First-principles data

HSE06+D3 gives a sheet of SiP (two layers, turned 180°, P over Si) an electron affinity of 4.38 eV.

HSE06 predicts that monoclinic CaMgNbN3 (space group C2, #5) has a mean separation ⟨d⟩ between niobium and its 5 closest neighbors of 2.048 Å.

rMS-RPBEl predicts that orthorhombic Ba2Cu2AsSb (space group Pmma, #51) has an average DOS within approximately ±0.4 eV of the Fermi level of 0.184 states/eV per atom.

TPSSh gives scheelite-type CaMoO4 (space group I41/a) a calculated band-gap energy of 4.37 eV. Experimentally, CaMoO4 (I41/a) has a band gap of 3.87 eV (powder, optical band gap).

r2SCAN predicts that tetragonal Sc2Ag2Cu2InGa (space group P-4m2, #115) (superlattice, 2/2 stacking) has a calculated band-gap energy of 0.00 eV.

LDA predicts that L12 TiPd3 (space group Pm-3m, #221) (remark: doubtful: it includes the strain energy of another functional's geometry) has a formation energy per atom of -0.67 eV atom⁻¹. When TiPd3 (P63/mmc) is measured, the formation enthalpy is -260 kJ/mol.

r2SCAN gives cubic LiPd2 (space group Fd-3m, #227) a mean atomic volume of 16.5 Å³ per atom.

rev-vdW-DF2 predicts that rhombohedral In2AlGaSe6 (space group R3m, #160) (superlattice, 2/2 stacking) has a formation energy per atom of -0.58 eV atom⁻¹.